Computed values

| Formula | Space group | Case | Functional | Remark | Result | lab value |
|---|---|---|---|---|---|---|
| α-anhydrous cadmium sulfate | - | - | SevenNet-l3i5 (machine-learned potential) | - | average volume per atom 13.1 Å^3/atom | volume 12.12 Å³/atom (diffraction) |
| antifluorite dipotassium monosulfide (1 1 1) surface | - | 12.9 Å film | LAK | doubtful: it includes the strain energy of another functional's geometry | surface energy σ 0.23 J m-2 | - |
| InTe | R3m | sheet, 3 layers | SCAN | doubtful | valence band maximum below the vacuum level 5.08 eV | - |
| Al2N4ScY | Pmm2 | - | DFT (LDA) | - | average volume per atom 10.5 Å^3/atom | - |
| NbW (1 0 0) surface | Cmmm | 6.4 Å film | PW91 | - | electronic density of states near the Fermi level (within about 0.2 eV) 1.816 states/eV per atom | - |
| BaCd2P2 (10-11) surface | P-3m1 | 3.4 Å film | LAK | doubtful: it includes the strain energy of another functional's geometry | surface energy σ 0.48 J m-2 | - |
| As4Ga2In4NP | C222 | - | DFT-PBE | - | unit-cell edge length a 5.805 Å; b lattice parameter 17.43 Å; length of lattice vector c 5.811 Å | - |
| HfTiSe2Te2 | P3m1 | P substituting for Te (next to 3 Ti), 1 in 8 | optB86b-vdW | - | electronic density of states near the Fermi level (within about 0.4 eV) 0.328 states/eV per atom | - |
| O8Sc2TaV | I-4 | - | LDA+U | - | average volume per atom 10.2 Å^3/atom | - |
| Ge4LaSr (11-20) surface | P6/mmm | 8.7 Å film | PET-OMat-S (machine-learned potential) | - | surface energy σ 0.49 J m-2 | - |
| MoS2Te2W | - | sheet | DFT-PBE | doubtful | CBM depth below vacuum 4.66 eV | - |
| NaNbO3 | R3c | (11-20) surface, 8.2 Å film | DFT-r2SCAN | - | surface energy σ 1.11 J m-2 | - |
| AgCu (11-20) surface | P3m1 | 4.1 Å film | DFT-PBEsol | doubtful | workfunction 4.43 eV | - |
| GaSc3O6 | R-3 | neutral Ga vacancy, 40-atom cell | DFT-r2SCAN | - | total magnetization of the cell 3 Bohr magnetons; largest atomic spin magnetic moment 0.385 Bohr magnetons | - |
| P-aurous bromide | - | - | PBE+D3 | - | me* 0.45 m₀ | - |
| InAlPAs | Pmm2 | - | PET-OMAD-S+D3(BJ) (machine-learned potential) | - | Hill shear modulus 31.13 GPa; Hill Young's modulus EH 81.59 GPa; isotropic Poisson ratio (VRH) 0.311; polycrystalline longitudinal sound velocity 5.074 km/s; speed of sound (shear waves, polycrystal) 2.659 km/s; Debye temperature (elastic) 309.8 K | - |
| pentatitanium trisilicide | P63/mcm | Ge_{Si}, 8.33% Ge | optB88-vdW | - | electronic density of states near the Fermi level (within about 0.4 eV) 0.716 states/eV per atom | - |
| Br3Cl3Ru2 | Amm2 | Vac_{Br}⁰ (site 2 of 2), 32-atom cell | DFT (LDA) | doubtful | electronic density of states near the Fermi level (within about 0.4 eV) 0.651 states/eV per atom | - |
| BaN2O4SrTa2 | I-42m | - | DFT-PBEsol | - | formation enthalpy -2.44 eV per atom | - |
| CaMn2Sb2 | P-3m1 | Sn_{Sb}, 1 in 12 | DFT-PBEsol | doubtful: it includes the strain energy of another functional's geometry | substitution energy 0.77 eV | - |
| diamond cubic elemental tin (1 1 0) surface | - | 4.7 Å film, hydrogen-capped | rVV10 | - | calculated minimum direct energy gap 1.332 eV | bulk Sn (Fd-3m): band gap 0 eV (at an unstated temperature) |
| antiperovskite CInY3 | - | Vac_{In}⁰, 35-atom cell | DFT-r2SCAN | - | mean outward relaxation of the nearest neighbours around the defect 0.070 Å; largest atomic shift in the host crystal 0.078 Å | - |
| Pb2SSe (1 1 0) surface | P4/mmm | 6.0 Å film | DFT-r2SCAN | - | CBM depth below vacuum 2.70 eV | - |
| AgCo (11-20) surface | P-6m2 | 5.3 Å film | DFT-PBE | doubtful | spin polarization near the Fermi level -63.99 % | - |
| M'-type yttrium orthotantalate (0 1 0) surface | - | 5.5 Å film | r²SCAN+D3(BJ) | - | surface energy σ 0.94 J m-2 | - |
| HfTiO4 | C2/m | (001) surface, 13.0 Å film | optB88-vdW | - | calculated minimum direct energy gap 3.004 eV | - |
| N3NbZr2 | P-3m1 | F_{N} (next to 6 Zr), 1 in 12 | DFT-PBE | - | substitution energy 0.46 eV | - |
| Hf2Ti4C3N3 | Cm | Fe substituting for Ti (site 1 of 4), 12.5% Fe | DFT-r2SCAN | - | unit-cell edge length a 15.96 Å; b lattice parameter 3.105 Å; length of lattice vector c 5.380 Å; mean dopant–neighbour distance over the 6 closest atoms 2.164 Å; change in cell volume per atom -1.219 % | - |
| Mo2SSe7W2 | P3m1 | - | PBE0@PBE | - | calculated widest DOS gap near the Fermi level EF 1.707 eV; calculated gap between the highest occupied and lowest unoccupied levels 1.707 eV | - |
| AgCrSSe | R3m | As_{Se}, 1 in 7 | DFT-PBE | doubtful: the moment doesn't fit the electron count, so bands are partly filled on this k-mesh | total magnetization of the cell 20.15 Bohr magnetons; largest atomic spin magnetic moment 2.710 Bohr magnetons | - |
| cubic CaRuO3 | Pm-3m | - | PW91 | - | electronic density of states near the Fermi level (within about 0.4 eV) 0.629 states/eV per atom | - |
| TaNbTiSi6 | P2 | Ge substituting for Si (next to 1 Nb, 5 Si, 1 Ta and 3 Ti), 1 in 24 | DFT-PBE | - | unit-cell edge length a 4.782 Å; b lattice parameter 6.608 Å; length of lattice vector c 4.797 Å; mean dopant–neighbour distance over the 10 closest atoms 2.723 Å; change in cell volume per atom 0.488 % | - |